{"compound": "MAX-phase Nb2GaC", "method": "r2SCAN+SOC", "density of states within about 0.2 eV of the Fermi energy [states/eV per atom]": 0.422}
{"compound": "ScNbO4", "space_group": "P-4m2", "system": "cell parameters taken from YNbO4", "method": "rev-vdW-DF2", "theoretical band gap Eg [eV]": 1.86, "lab value": "unstrained ScNbO4 (monoclinic wolframite-type, P2/c): band gap = 4.8 eV (powder, UV-vis diffuse reflectance)"}
{"compound": "AgCu2SnSe4", "space_group": "I-42m", "method": "PBEsol", "average volume per atom [A^3/atom]": 23.3}
{"compound": "alpha-V2O5", "space_group": "Pmmn", "system": "under +2.25% shear between [010] and [001]", "method": "revPBE0", "theoretical band gap Eg [eV]": 4.02, "lab value": "unstrained V2O5 (orthorhombic layered (Pmmn)): optical gap = 2.38 eV (optical reflectance)"}
{"compound": "TiSn2Se6", "system": "two-dimensional crystal, strained +1% along both in-plane axes", "method": "r²SCAN", "ionization energy [eV]": 6.12}
{"compound": "Sc2LiAgTe4", "space_group": "Ima2", "method": "r²SCAN", "average volume per atom [A^3/atom]": 26.9}
{"compound": "NbOCl2", "space_group": "C2/m", "method": "SCAN+rVV10", "theoretical band gap Eg [eV]": 0.90}
{"compound": "ZrSeTe", "space_group": "P21/m", "method": "HSE06+D3(BJ)", "remark": "doubtful", "theoretical band gap Eg [eV]": 0.20}
{"compound": "CrRhGa", "space_group": "P3m1", "method": "r²SCAN", "incompressibility [GPa]": 161}
{"compound": "SrLaAgZn", "space_group": "Pm", "method": "r²SCAN", "density of states within about 0.4 eV of the Fermi energy [states/eV per atom]": 0.885}
{"compound": "N", "space_group": "P63/mmc", "system": "(0001) biaxial strain, ε = -1%", "method": "r2SCAN+D3(BJ)", "electron effective mass [m0]": 1.59}
{"compound": "MnN2O2", "space_group": "P-3m1", "method": "TASK", "maximum site-projected spin moment [μB]": 3.265}